ScKSTe (space group R3m, #160), uniaxial [11-20] strain of -1.5% by PBE → volume per atom 28 Å3/atom
Hf2CSi (space group R-3m, #166), at 2 gigapascals by optB88-vdW → volume per atom 15 Å3/atom
ScVC2 (space group R-3m), +2.4% biaxial strain in the (10-10) plane by PET-OMat-S (machine-learned potential) → volume per atom 11 Å3/atom
ordered Hf0.5Zr0.5O2 (space group Pc, #7), at 2.5 gigapascals by PBEsol → volume per atom 11 Å3/atom
BiAgSr (space group P63/mmc, #194) by PBE → volume per atom 31 Å3/atom; vs lab value: volume 29.10 Å³/atom (diffraction)
Li4Cl3Br (space group Cmmm) by PET-OMAD-S (machine-learned potential) → volume per atom 17 Å3/atom
AuNiPdSn (space group P3m1), -2.4% biaxial strain in the (11-20) plane by PBEsol → volume per atom 17 Å3/atom
SnS (tin monosulfide) (space group Pnma, #62) by LDA → volume per atom 23 Å3/atom; vs lab value: volume 24.19 Å³/atom (diffraction)
ordered In0.5Al0.5P0.5Sb0.5 (space group Pmm2, #25), uniaxial [100] strain of +1.5% by optB88-vdW → volume per atom 29 Å3/atom
ordered Ta0.4Nb0.6P (space group Immm, #71) by MACE-MPA-0 (machine-learned potential) → volume per atom 16 Å3/atom
LiAlTe2 (lithium aluminum telluride) (space group R3m, #160) by MACE-MPA-0 (machine-learned potential) → volume per atom 30 Å3/atom
SnZnLu (space group Ima2, #46) by SevenNet-0 (machine-learned potential) (remark: doubtful: it relaxed to a cell whose proportions differ from the given one's by over 8%) → volume per atom 22 Å3/atom
Ga2AlBN4 (space group Pmm2) by MACE-MPA-0+D3(BJ) (machine-learned potential) → volume per atom 12 Å3/atom
NbTa5N3 (space group Cm, #8) by PBE → volume per atom 13 Å3/atom
Ni3Co2Si10 (space group R-3m, #166) by PBEsol → volume per atom 13 Å3/atom
beta-pyrochlore Os2CsO6, (001) biaxial strain, ε = -1.5% by PET-OMAD-S (machine-learned potential) → volume per atom 14 Å3/atom
In2CuLiSe4 (space group I-4, #82), (001) biaxial strain, ε = -0.5% by PET-OMat-S (machine-learned potential) → volume per atom 26 Å3/atom
Sn3SSe5 (space group R3, #146), (0001) biaxial strain, ε = -1.5% by PBE+D3 → volume per atom 26 Å3/atom
ordered Sn0.125Si0.875 (space group P-43m, #215), uniaxial [110] strain of +1.5% by GFN1-xTB (tight binding) → volume per atom 23 Å3/atom
OsHfSi (space group P-62m, #189), uniaxial [11-20] strain of -2.4% by PBEsol → volume per atom 15 Å3/atom
Co3Ru3WTa (space group P4mm, #99), (001) biaxial strain, ε = -0.75% by optB88-vdW → volume per atom 13 Å3/atom
W2MoO9 (space group P4/mmm), at 1.5 GPa by MACE-MPA-0 (machine-learned potential) → volume per atom 14 Å3/atom
Ru2NbTi (space group P4/mmm, #123) by PET-MAD-S 1.6 (machine-learned potential) → volume per atom 15 Å3/atom
ordered Hf0.25Zr0.5Ti0.25Si (space group Pm, #6), uniaxial [001] strain of +1% by PBE → volume per atom 17 Å3/atom